MoCo2 [No. 71]
functional: DFT (r2SCAN)
remark: doubtful; without LO-TO splitting
maximum zone-center phonon frequency (no LO-TO splitting): 251 cm^-1

YNbN2 [No. 194], +4.5% equibiaxial strain in (0001)
functional: HISS
remark: without LO-TO splitting
maximum zone-center phonon frequency (no LO-TO splitting): 686 cm^-1

2H-silver aluminum oxide, -1% equibiaxial strain in (0001)
functional: DFT (r2SCAN)
remark: without LO-TO splitting
maximum zone-center phonon frequency (no LO-TO splitting): 820 cm^-1
experimental value: unstrained AgAlO2 (3-layer polytype, R-3m): highest zone-centre phonon 711 cm⁻¹ (powder, Raman)

SrPb2F6 [No. 71]
functional: DFT (r2SCAN)
remark: without LO-TO splitting
maximum zone-center phonon frequency (no LO-TO splitting): 324 cm^-1